DFT results

## Ge1 Hf1 Si3 Ti3 in No. 6, +2.4% biaxial strain in the (010) plane
rSCAN results
computed E_gap: 0.00 eV

## alpha2-Ti₃Al, +1% uniaxial strain along [0001]
r2SCAN+rVV10 results
computed E_gap: 0.00 eV
measured: unstrained Ti3Al (P63/mmc): band gap 0 eV (metallic, no gap)

## N1 Zr3 in No. 182
RPBE results
computed E_gap: 0.00 eV

## Ga2AlN3 in P3m1, +4.5% biaxial strain in the (0001) plane, other dimensions held
GW (G0W0 from PBE) results
computed E_gap: 2.75 eV
measured: Ga2AlN3 (alloy, P63mc): band gap 4.09 eV (film, photoluminescence peak)

## Al2 Bi1 La1 O6 in No. 123
HSE06@PBE results
computed E_gap: 4.48 eV

## Nb1 O5 Ta1 in No. 25, +2% biaxial strain in the (001) plane
r²SCAN results
computed E_gap: 1.90 eV

## Cd5 Se1 Te4 in No. 160, -0.8% biaxial strain in the (0001) plane
GGA-PBEsol results
computed E_gap: 0.32 eV
measured: unstrained Cd5 Se1 Te4 (alloy, F-43m): band gap 1.43 eV (photoluminescence)

## O4 Si1 Ti1 in No. 65, -2.25% uniaxial strain along [100], other dimensions held
r2SCAN0 results
computed E_gap: 3.77 eV

## chalcopyrite MgSiP₂ in No. 122
DFT-LDA results
computed E_gap: 1.15 eV
measured: band gap 2.34 eV (chalcopyrite, UV-vis-NIR transmittance)

## SbAlO3 in P4mm
rSCAN results
computed E_gap: 1.46 eV

## Cd3SeTe2 in Cm, +0.5% uniaxial strain along [001]
GGA-PBE results
computed E_gap: 0.62 eV

## Ga3As2Sb in I-4m2, on the lattice of In3As2Sb
PBE0 results
remark: doubtful: the run may have ended in a false, metastable or unconverged electronic or spin state
computed E_gap: 0.30 eV

## Ge3 O8 Sn1 in No. 12
HSEsol results
computed E_gap: 2.62 eV

## InGa2P3 in P3m1
DFT-LDA results
computed E_gap: 0.52 eV

## bcc W, +0.75% biaxial strain in the (110) plane
PW91 results
computed E_gap: 0.00 eV
measured: unstrained W (Im-3m): band gap 0 eV (a metal, no gap)

## Ir1 Pt3 Si4 in No. 107
revTPSS results
computed E_gap: 0.00 eV

## Ge1 O8 Sn3 in No. 47
GGA-PBEsol results
computed E_gap: 0.71 eV

## O6 Pb2 Ti1 Zr1 in No. 160
GGA-PBE results
computed E_gap: 2.71 eV

## Ba2ZrTiO6 in P4/mmm, at 8 GPa
PW91 results
computed E_gap: 2.26 eV
measured: Ba2ZrTiO6 (alloy, Pm-3m) at ambient pressure: band gap 3.3 eV (diffuse reflectance)

## Fe3 Pd2 Re3 in No. 38
GGA-PBE results
computed E_gap: 0.00 eV

## Co2 Ge1 Pt2 Si3 in No. 6, +2.4% biaxial strain in the (001) plane
GGA-PBEsol results
computed E_gap: 0.00 eV

## Al3 B5 N8 in No. 25, at 1 GPa
HSE06@PBE results
computed E_gap: 4.93 eV

## Zn3InGaO6 in R3m, -3% uniaxial strain along [0001]
PBE+D3(BJ) results
computed E_gap: 1.03 eV
measured: Zn3InGaO6 (amorphous): optical gap 2.95 eV (298 K, nominal target composition, film Zn content differs, Tauc plot)

## Cd1 O2 Pd1 in No. 123
r²SCAN results
computed E_gap: 0.00 eV

## Cd1 Mg1 O6 Zn4 in No. 10, -1.6% biaxial strain in the (001) plane
mBJ results
computed E_gap: 2.59 eV

## Cs2 Ge1 I6 Sn1 in No. 83
HSE06@PBE results
computed E_gap: 0.66 eV
measured: Cs2 Ge1 I6 Sn1 (alloy, R3m): band gap 1.5 eV (film, optical absorption)

## Ge1 Sb2 Sn1 Te5 in No. 8
HSE03 results
computed E_gap: 0.00 eV

## Al1 O3 Y1 in No. 160, on the lattice of ScAlO3
GGA-PBEsol results
computed E_gap: 3.52 eV

## Ge3 O8 Si1 in No. 12
HSE06@PBE results
computed E_gap: 4.29 eV

## hexagonal GaN
revPBE results
computed E_gap: 1.75 eV
measured: band gap 3.44 eV (2H, direct)

## Cl2 Cs1 In1 in No. 63
HSE06@PBE results
computed E_gap: 2.67 eV

## HfZrO4 in Cmmm
PW91 results
computed E_gap: 3.70 eV